Computed values

crystal & symmetry & system & theory & result & expt. \\
\hline
LiInTh2N4 & Cmmm & - & r2SCAN & K$_{0}$ 153 GPa & - \\
Ti$_{3}$Fe$_{8}$O$_{18}$ & C2/m, monoclinic & - & HSE06 & net magnetic moment μ 0.00 μB/atom & - \\
RhCo$_{4}$ (101) surface & I4/m, tetragonal & - & r2SCAN & surface energy 2.48 J/m² & - \\
Cm$_{6}$NiSbAs & P-6, hexagonal & - & r2SCAN & K$_{0}$ 62 GPa & - \\
ScSbN & I4/mmm, tetragonal & - & r2SCAN+rVV10 & calculated bandgap energy 0.00 eV & - \\
YC & P2$_{1}$/c, monoclinic & - & r2SCAN+rVV10 & density ρ 4.91 g cm⁻³; decomposition energy (negative if stable) 28 meV per atom; E$_{coh}$ per atom 6.48 eV atom⁻¹; total DOS at the Fermi energy 0.31 per eV per atom & - \\
Mg3BiAs2P & P63mc & - & r2SCAN+rVV10 & average volume per atom 23.9 Å3/atom & - \\
Rh$_{2}$Se$_{3}$ & Pbcn, orthorhombic & - & G0W0@HSE06 with spin-orbit coupling & signed inversion gap at the G0W0 level (negative when bands are inverted) 0.70 eV; energy margin of the class assignment at the G0W0 level 0.70 eV & - \\
ordered Hg$_{0.5}$Cd$_{0.5}$O & R-3m, rhombohedral & - & r2SCAN+rVV10 & average volume per atom 16.1 Å3/atom & Hg0.5Cd0.5O (C2/m): volume = 15.04 Å³/atom (diffraction) \\
ordered CdTe$_{0.875}$Se$_{0.125}$ (210) surface & F-43m, cubic & - & r2SCAN+rVV10 & surface energy 0.57 J/m² & - \\
Pd$_{4}$H$_{3}$ & Pm-3m, cubic & - & derived from the RPA on the volume (on r2SCAN's orbitals) & theoretical density from the RPA equilibrium volume 10.68 g cm⁻³ & - \\
TiPb$_{2}$O$_{6}$ & P6$_{3}$/mmc, hexagonal & - & r2SCAN+rVV10 & net magnetic moment μ 0.00 μB/atom & - \\
GaNbO3 & C2/m & - & r2SCAN & calculated minimum direct band gap 0.57 eV & - \\
KNH2 & P21/m & - & diffusion Monte Carlo on cohesion (with LDA's fixed nodes) & E$_{coh}$ (DMC) 3.06 eV atom⁻¹ & - \\
GeS$_{2}$ & I-42d, tetragonal & start: r²SCAN & G0W0@r2SCAN & smallest direct energy gap from single-shot GW with r²SCAN orbitals and eigenvalues 5.00 eV; smallest vertical gap minus band gap by single-shot GW on r2SCAN orbitals 0.00 eV & - \\
LiBe4In4Al5Si6N20 & Pc & - & DD-r2SCANH with spin-orbit coupling & calculated bandgap energy 5.27 eV & - \\
SnFe$_{6}$Sb & P-6m2, hexagonal & double counting: fixed, bands: r2scan, kelvin: 600 & r2SCAN+DMFT at 600 K with a fixed double counting, paramagnetic & paramagnetic DMFT band gap 0.0 eV; largest long-lived local moment along one axis in paramagnetic DMFT 1.81 μB; largest instantaneous local magnetic moment along one axis from DMFT 2.35 μB & - \\
Mo$_{3}$AlN$_{5}$ & P4/nmm, tetragonal & - & r2SCAN & formation energy -0.52 eV atom⁻¹ & - \\
Cd3SeS2 & Fdd2 & - & r2SCAN+rVV10 & G-modulus 16 GPa; elastic modulus 43 GPa & - \\
AgRbF$_{4}$ & I4/mcm, tetragonal & - & r2SCAN & density ρ 4.08 g cm⁻³; E$_{coh}$ per atom 3.08 eV atom⁻¹ & - \\
rock salt CdS & Fm-3m, cubic & - & r2SCAN+rVV10 & K$_{0}$ 86 GPa & CdS (wurtzite, P63mc): bulk modulus = 62.6 GPa \\
CaB$_{2}$O$_{4}$-I & - & - & r2SCAN & density ρ 2.71 g cm⁻³; decomposition energy (negative if stable) 22 meV per atom; E$_{coh}$ per atom 6.60 eV atom⁻¹ & density = 2.702 g/cm³ (I) \\
Cr$_{4}$ScCuS$_{8}$ & F-43m, cubic & - & r2SCAN & average volume per atom 18.4 Å3/atom & - \\
NaLiHgO2 & Cccm & - & AFQMC on cohesion (with the RPA's size correction) & AFQMC cohesive energy 3.05 eV atom⁻¹; correlation fraction of the cohesive energy (E$_{coh}$^corr/E$_{coh}$) 49 % & - \\